We ran DFT-r2SCAN on Pt2S2SeTe (space group P3m1) (remark: doubtful: it includes the strain energy of another functional's geometry) and found that its formation energy from the elements is 0.07 eV atom⁻¹.
When potassium tantalum vanadium oxide (K₂TaVO₆) (space group P4/mmm) is calculated with SCAN (remark: doubtful: it includes the strain energy of another functional's geometry), the formation energy from the elements is -2.64 eV atom⁻¹.
We ran r2SCAN+rVV10 on GeBiSbTe₄ (space group R3̄m) (remark: doubtful: it includes the strain energy of another functional's geometry) and found that its formation energy from the elements is -0.14 eV atom⁻¹.
We ran DFT-r2SCAN on Cd₂Zn₂S₃Se (space group P3m1) and found that its formation energy from the elements is -0.85 eV atom⁻¹.
We ran DFT (LDA) on Pb₆C₅Ge (space group P3m1) (remark: doubtful: it includes the strain energy of another functional's geometry) and found that its formation energy from the elements is 1.35 eV atom⁻¹.
We ran rev-vdW-DF2 on strontium bismuth tantalum oxide (Sr₂BiTaO₆) (space group Pmm2) and found that its formation energy from the elements is -2.61 eV atom⁻¹.
When indium lutetium oxide (InLuO₃) (space group R32) is calculated with MACE-MPA-0+D3(BJ) (machine-learned potential), the formation energy from the elements is -2.84 eV atom⁻¹.
We ran DFT-r2SCAN on hafnium titanate (space group P4̄m2) (remark: doubtful: it includes the strain energy of another functional's geometry) and found that its formation energy from the elements is -3.42 eV atom⁻¹. As measured, HfTiO4 (orthorhombic alpha-PbO2 type, disordered, Pbcn) has a formation enthalpy of -2034 kJ/mol (powder, 298 K, oxide-melt solution calorimetry with tabulated oxide enthalpies).
We ran DFT-PBE on GaSc7N8 (space group Pmm2) (remark: doubtful: it includes the strain energy of another functional's geometry) and found that its formation energy from the elements is -1.46 eV atom⁻¹.
We ran SevenNet-0 (machine-learned potential) on the Ti-Ta-W compound TiTaW₂ (space group P4/mmm) and found that its formation energy from the elements is -0.21 eV atom⁻¹.
We ran DFT (LDA) on Al₄C₂Ge (space group R3m) and found that its formation energy from the elements is 0.16 eV atom⁻¹.
When Mg3ZnS4 (space group P3m1) is calculated with MACE-MPA-0 (machine-learned potential), the formation energy from the elements is -1.26 eV atom⁻¹.